compound  symmetry  case  theory  remark  result  experiment
Al2BiLaO6  P4/nbm, no. 125  -  PBE  -  mass per unit volume 7.463 g/cm3; average nearest-neighbor distance 2.033 Å; lattice parameter along the a axis 5.376 Å; lattice constant c 7.666 Å  -
Ti2PtNiSi2  P21/m  +1.12% shear strain between [100] and [010]  AM05  doubtful: the average over energy may be far from the value at the Fermi level itself, and can even change the other way  mean density of states in a window of roughly ±0.4 eV centred on E_F 0.509 states/eV per atom  -
Cu5FBr4  I4/mmm, no. 139  -  GFN1-xTB (tight binding)  -  V/N 19.6 Å³/atom  -
La2YAlO6  R-3  -  HSE06  -  computed energy gap 6.30 eV  -
Ge2SbAlTe5  P3m1, no. 156  (0001) in-plane biaxial strain of +2%  rev-vdW-DF2  -  elastic strain energy 5.298 meV per atom; avg. in-plane stress (+ = tension) 1.455 GPa  -
Li2Cu2NCl  Immm  +1.5% biaxial strain in the (010) plane  r2SCAN  -  elastic strain energy 1.348 meV per atom; avg. in-plane stress (+ = tension) 0.875 GPa  -
B2Al5P2As5  R3m  -  PET-MAD-S 1.6 (machine-learned potential)  -  single-crystal elastic constant C44 47.86 GPa; Voigt-Reuss-Hill Poisson ratio ν_VRH 0.239; empirical Vickers hardness estimate 7.904 GPa; v_L (polycrystal) 6.531 km s⁻¹; isotropic aggregate V_S 3.822 km s⁻¹; θ_D^el 467.7 K  -
VW3Si8  P2/m, no. 10  -  RPBE  -  mean density of states in a window of roughly ±0.4 eV centred on E_F 0.243 states/eV per atom  -
B2 RuTa  Pm-3m, no. 221  -  revPBE  -  V/N 16.2 Å³/atom  volume 16.19 Å³/atom (diffraction)
ZnS (zinc sulfide)  P63mc, no. 186  input structure: variant 1 in space group P63mc  PBEsol  -  V/N 19.2 Å³/atom  ZnS (10-layer polytype, P63mc): volume 19.76 Å³/atom (diffraction)
Cd2Zn2SeTe3  R3m, no. 160  -  PBE  without LO-TO splitting  highest phonon wavenumber at q = 0 (without LO–TO splitting) 204 1/cm  -
ordered AgI0.75Cl0.25  Pm-3m, no. 221  -  PBE  without LO-TO splitting  highest phonon wavenumber at q = 0 (without LO–TO splitting) 107 1/cm  -
Be3ZnO4  I-42m  -  MACE-MPA-0 (machine-learned potential)  -  Hill-averaged shear modulus G_H 101.8 GPa; E_VRH 257.1 GPa; single-crystal elastic constant C11 275.9 GPa; single-crystal elastic constant C12 140.0 GPa; single-crystal elastic constant C13 139.6 GPa; single-crystal elastic constant C33 236.2 GPa  -
open-framework silicon (Si24)  -  (100) in-plane biaxial strain of +1.5%  SevenNet-0 (machine-learned potential)  -  elastic strain energy 3.825 meV per atom; avg. in-plane stress (+ = tension) 1.832 GPa  -
normal spinel Mg2SnO4  Fd-3m  -  WC  -  V/N 11.4 Å³/atom  -
SnSi3CGe3  Cm, no. 8  (001) in-plane biaxial strain of -1.5%  MACE-MPA-0 (machine-learned potential)  -  V/N 19.4 Å³/atom  -
SnPb7S4Se4  Cmmm, no. 65  (100) in-plane biaxial strain of -0.5%  PBEsol  -  elastic strain energy 0.485 meV per atom; avg. in-plane stress (+ = tension) -0.543 GPa  -
ordered ZnS0.5Se0.5  P3m1, no. 156  (0001) plane strained biaxially by +3%, remaining dimensions unchanged  Stillinger-Weber (force field)  -  elastic strain energy 20.53 meV per atom; avg. in-plane stress (+ = tension) 4.914 GPa  -
MoAsI  P-6m2, no. 187  -  r2SCAN  -  mean density of states in a window of roughly ±0.2 eV centred on E_F 1.012 states/eV per atom  -
AsFeO3  R3m  -  SevenNet-0 (machine-learned potential)  -  single-crystal elastic constant C11 138.3 GPa; single-crystal elastic constant C12 82.76 GPa; single-crystal elastic constant C13 37.05 GPa; single-crystal elastic constant C33 98.29 GPa; single-crystal elastic constant C44 3.69 GPa; frequency of the highest optical mode at Γ in the computed cell 678.4 1/cm  -
InY2N3  Immm, no. 71  -  LAK  -  computed lowest direct bandgap 2.308 eV  -
rutile hafnium oxide  -  -3% [100] uniaxial strain, lateral dimensions fixed  PBEsol  -  wavenumber of the lowest-lying optical phonon at the Brillouin zone centre (negative if imaginary) 91.11 1/cm; ε_∞ (isotropic average) 4.742; long-wavelength refractive index n_∞ averaged over polarisation directions 2.178  unstrained HfO2 (phase not stated): electronic permittivity 4 (from refractive index squared), refractive index 1.95 (infrared)
ordered Ge0.25Si0.75O2  P2/m, no. 10  -2.4% [100] uniaxial strain, lateral dimensions fixed  PBEsol  -  computed lowest direct bandgap 4.169 eV  -
SrFI  P63/mmc  -  SevenNet-l3i5 (machine-learned potential)  without LO-TO splitting  highest phonon wavenumber at q = 0 (without LO–TO splitting) 235 1/cm  -